{"compound": "Al₄P₃As", "space_group": "#160", "system": "In replacing Al (InAl) (site 3 of 4), 1-in-16 replacement", "method": "DFT (PBE)", "substitution energy [eV]": 0.87}
{"compound": "CaMgC₄(010) surface", "space_group": "#8", "system": "t_film = 7.4 Å", "method": "PBEsol+D3", "electron affinity χ [eV]": 3.30}
{"compound": "Ga₂CS", "space_group": "#8", "system": "neutral C-site vacancy (VC), 32-atom supercell, +3.6% in-plane biaxial strain, (101̄0)-oriented in the ordered crystal's frame, pure-element reservoirs", "method": "DFT (PBEsol)", "remark": "doubtful", "formation enthalpy [eV]": 0.73}
{"compound": "AlSb", "space_group": "P3m1", "system": "Zn substituting for Al, 1 in 18", "method": "DFT (LDA)", "remark": "doubtful: it includes the strain energy of another functional's geometry", "substitution energy [eV]": 0.68}
{"compound": "Cd4Mg2S5Te", "space_group": "P3m1", "system": "neutral S interstitial, 48-atom cell", "method": "DFT (PBE)", "maximum displacement of a host atom from its unrelaxed position [Å]": 0.712}
{"compound": "NiO", "space_group": "R-3m", "system": "neutral O interstitial, 28-atom cell, O-rich", "method": "DFT (PBEsol)", "formation enthalpy [eV]": 1.53}
{"compound": "theta-Al₂O₃", "space_group": "#12", "system": "Ge replacing Al (GeAl) (4-fold site), x_Ge = 8.33%", "method": "DFT (r2SCAN)", "total magnetization of the cell [Bohr magnetons]": 1, "maximum spin magnetic moment on a single atom [Bohr magnetons]": 0.177}
{"compound": "Zn2PI", "space_group": "R3m", "method": "SevenNet-0+D3(BJ) (machine-learned potential)", "second-order elastic constant C11 [GPa]": 63.69, "second-order elastic constant C12 [GPa]": 36.19, "second-order elastic constant C13 [GPa]": 11.40, "second-order elastic constant C33 [GPa]": 41.12, "second-order elastic constant C44 [GPa]": 0.29}
{"compound": "In₃PAs₂(112̄0) surface", "space_group": "#156", "system": "t_film = 6.5 Å", "method": "DFT (PBE)", "electron affinity χ [eV]": 4.42}
{"compound": "SrB₆", "space_group": "#221", "method": "HSE03", "calculated band-gap energy [eV]": 0.24, "measured": "band gap 1.15 eV (cubic hexaboride, single crystal, ARPES)"}
{"compound": "WGeSi(110) surface", "space_group": "#107", "system": "t_film = 9.2 Å", "method": "DFT (PBE)", "density of electronic states g(E) within roughly 0.2 eV on either side of the Fermi level [states/eV per atom]": 0.618}
{"compound": "CSi2N4", "space_group": "P21/m", "system": "(010) surface, 5.5 Å film", "method": "DFT (PBE)", "electron affinity χ [eV]": 3.62}